compound	space group	system	functional	remark	result	measured
matlockite-type BaFCl	P4/nmm	on the lattice of BaFBr	GLLB-SC	-	computed bandgap 9.7 eV	-
Mn	Im-3m, #229	-	r2SCAN	not the ground state	cell volume per atom 11 Å^3/atom	Mn (I-43m): volume 12.21 Å³/atom (298 K, diffraction)
Cu2GaAl2	P3m1, #156	6 GPa	MACE-MPA-0 (machine-learned potential)	-	cell volume per atom 14 Å^3/atom	-
NbSTe	P-6m2, #187	P-6m2 ordered phase, 30% dissimilar pairs	PBE+D3(BJ)	-	cell length a 3.389 angstrom; cell length c 12.87 angstrom; mass density 6.553 g/cc; ⟨dNN⟩ 2.633 angstrom	-
Ba3TiO5	I4/mcm, #140	-	HSE06	-	computed bandgap 4.1 eV	-
YbAl2Sb2	P-3m1	-	PBEsol	-	DOS within ~0.2 eV of EF 0.273 states/eV per atom	-
TaNbCN	P3m1, #156	-	PET-OMAD-S (machine-learned potential)	-	cell volume per atom 11 Å^3/atom	-
ScRuPd	Imma, #74	-	RPBE	-	DOS within ~0.2 eV of EF 0.764 states/eV per atom	-
LiCuHBr	P3m1, #156	-	optB88-vdW	-	formation energy from the elements -0.5 eV/atom	-
NbWO5	Amm2, #38	(001) in-plane biaxial strain of +1.2%	PBE	-	DOS within ~0.2 eV of EF 0.475 states/eV per atom; E_strain 5.724 meV per atom; average in-plane stress (σxx + σyy)/2 (tensile > 0) 5.448 GPa	-
Cd3CSe	Pmmm, #47	-	PBE	-	formation energy from the elements 0.4 eV/atom	-
rocksalt PbSe	-	(110) in-plane biaxial strain of -0.8%	PBEsol	-	E_strain 1.368 meV per atom; average in-plane stress (σxx + σyy)/2 (tensile > 0) -0.836 GPa	-
ferroelectric LiNbO3	R3c, #161	uniaxial [1-100] strain of +0.5%	HSE06@PBE	-	computed minimum vertical band gap 5.468 eV	unstrained LiNbO3 (R3c): smallest direct gap 3.9 eV (single crystal, 298 K, direct transition)
PbPTe3	P21/c, #14	-	LDA	doubtful	effective mass of electrons 0.34 m₀	-
Si4C3Ge	R3m, #160	-	LDA	-	cell volume per atom 13 Å^3/atom	-
BaSrMo2O6	P4/mmm, #123	(001) in-plane biaxial strain of -2.4%	SCAN	-	computed bandgap 0.0 eV	-